[DFT-PBEsol] Pd3Nb2Se8 in Pbam, +2% biaxial strain in the (001) plane (remark: doubtful): hole mass (harmonic mean over directions) = 1.096 m_e
[BLYP] alpha-gallia (remark: doubtful: it includes the strain energy of another functional's geometry): energy relative to the C2/m structure = 56.30 meV/atom
[DFT-PBEsol] Ta₃V₇Ge₆ in #189, +3% biaxial strain in the (10-10) plane: density of states within about 0.4 eV of the Fermi level = 0.765 states/eV per atom, energy relative to the unstrained cell = 28.34 meV/atom, mean in-plane stress, positive in tension = 10.10 GPa
[PET-OMat-S+D3(BJ) (machine-learned potential)] WMoS₃Se in #156, +1.2% biaxial strain in the (0001) plane: volume = 18.4 Å³/atom
[DFT (LDA)] LiAuTaCl₆ in #146: density of states within about 0.2 eV of the Fermi level = 0.612 states/eV per atom
[SevenNet-l3i5 (machine-learned potential)] Cr₂CN in #123 (remark: not the ground state): lowest optical phonon at the zone centre (negative if imaginary) = -244.9 cm⁻¹
[DFT (LDA)] Ni2Cl3Br in C2/m (remark: doubtful): electron effective mass = 1.10 m_e
[DFT-PBEsol] Hf₄TiCN₄ in #160: density of states within about 0.2 eV of the Fermi level = 0.306 states/eV per atom
[HSE06@PBE] Sb2Se3 in Pnma, -0.5% uniaxial strain along [001]: theoretical band gap = 1.17 eV [measured: unstrained Sb2Se3 (Pnma): band gap 1.2 eV (300 K)]
[DFT-PBE] WMo₃S₄Se₄ in #6, +2% biaxial strain in the (001) plane, other dimensions held: theoretical band gap = 0.47 eV
[PBE+D3(BJ)] Sn₃GeS₂Se₆ in #164, -1.6% biaxial strain in the (0001) plane (remark: doubtful: the gap is so narrow that the bands may be crossed or inverted): theoretical smallest direct gap = 0.415 eV
[SCAN] Na₂Si₂Se₅ in #63, -2.25% biaxial strain in the (100) plane, other dimensions held: theoretical smallest direct gap = 2.764 eV
[PBE+D3] CdZnGa₄O₈ in #12: electron effective mass = 0.18 m_e
[DFT-PBEsol] La₂RuAlO₆ in #87: lattice constant a = 5.417 Å, lattice constant c = 7.815 Å, density = 7.268 g/cm³, mean distance to the nearest neighbour = 2.018 Å, shortest distance from Al to its first shell of neighbours = 1.885 Å, longest distance from Al to its first shell of neighbours = 1.891 Å
[PW91] WVSe₂Te₂, 2D form, +6% uniaxial strain along a shortest lattice vector, other dimensions held: density of states within about 0.2 eV of the Fermi level = 0.550 states/eV per atom
[GFN1-xTB (tight binding)] tungsten(VI) sulfide (WS₃) in #129, at 4 GPa: enthalpy relative to the P6/mmm structure = -61.17 meV/atom
[MACE-MPA-0 (machine-learned potential)] lead zirconium oxide (PbZrO₃) in #38: energy relative to the Pnma structure = -0.69 meV/atom
[MACE-MPA-0+D3(BJ) (machine-learned potential)] ScPb₂BiO₆ in #44: lowest optical phonon at the zone centre (negative if imaginary) = -107.9 cm⁻¹
[r²SCAN+rVV10] K₂AgNbS₄ in #70: theoretical band gap = 2.42 eV
[DFT-r2SCAN] Zr₂PbSiO₈ in #82: theoretical band gap = 2.44 eV
[DFT-PBEsol] ScBN₂ in #187: density = 3.393 g/cm³, mean distance to the nearest neighbour = 1.911 Å, lattice constant a = 3.310 Å, lattice constant c = 4.322 Å, mean distance from the B site to its 5 nearest neighbours = 2.011 Å
[rSCAN] Au3CuSn4 in P2/m (remark: doubtful: it includes the strain energy of another functional's geometry): formation energy = -0.09 eV/atom
[DFT-r2SCAN] lonsdaleite (carbon): volume = 5.7 Å³/atom [measured: volume 5.56 Å³/atom (diffraction)]
[rev-vdW-DF2] WMoSTe₃ in #44, -3% biaxial strain in the (010) plane, other dimensions held: mean distance to the nearest neighbour = 2.613 Å, shortest distance from W to its first shell of neighbours = 2.711 Å, longest distance from W to its first shell of neighbours = 2.721 Å
[HSE06@PBE] HfZrO4 in C2/m, C2/m order with 25% unlike pairs: theoretical band gap = 6.03 eV
[DFT-PBE] Ti₂MoNbRu₄ in #47, -2.4% biaxial strain in the (100) plane: lattice constant a = 3.113 Å, lattice constant b = 5.923 Å, lattice constant c = 6.347 Å, density = 9.772 g/cm³, mean distance to the nearest neighbour = 2.641 Å, shortest distance from Nb to its first shell of neighbours = 2.735 Å
[DFT-PBE] Mg₂Dy₃Mn₁₃ in #12: formation energy = 0.11 eV/atom
[DFT-r2SCAN] arsenic (As) in #221: density of states within about 0.2 eV of the Fermi level = 0.400 states/eV per atom, mean Fermi velocity = 16.36 10⁵ m/s, shear modulus (Hill average) = 47.84 GPa, Young's modulus (Hill average) = 122.0 GPa, elastic constant C11 = 193.3 GPa, elastic constant C12 = 39.04 GPa [measured: As (R-3m): Young's modulus 39 GPa]
[DFT (LDA)] In3AlO6 in R3, -0.8% biaxial strain in the (0001) plane: energy relative to the unstrained cell = 1.950 meV/atom, mean in-plane stress, positive in tension = -3.199 GPa
[HSE06@PBE] zabuyelite (dilithium carbonate) in #15, -2.25% biaxial strain in the (100) plane: theoretical band gap = 7.21 eV [measured: unstrained Li2CO3 (C2/c): optical gap 7.5 eV (roughly, between 7.1 and 7.6 eV by the onset's assumed shape, at 295 K, by reflection electron energy loss spectroscopy)]
[MACE-MPA-0 (machine-learned potential)] AlTiNbO₆ in #102, +1% uniaxial strain along [110]: energy relative to the unstrained cell = 1.137 meV/atom, uniaxial stress, positive in tension = 3.393 GPa
[PET-OMat-S (machine-learned potential)] MnGeO3 in R3c: elastic constant C44 = 80.48 GPa, Poisson's ratio (Hill average) = 0.269, longitudinal speed of sound in a polycrystal = 7.134 km/s, transverse speed of sound in a polycrystal = 4.013 km/s, elastic Debye temperature = 609.4 K [measured: MnGeO3 (ilmenite structure, R-3): longitudinal speed of sound 6.96 km/s (polycrystal), transverse speed of sound 3.61 km/s (polycrystal); MnGeO3 (orthopyroxene (enstatite type), Pbca): Debye temperature 230 K (calorimetric, from heat capacity between 15.6 and 29 K)]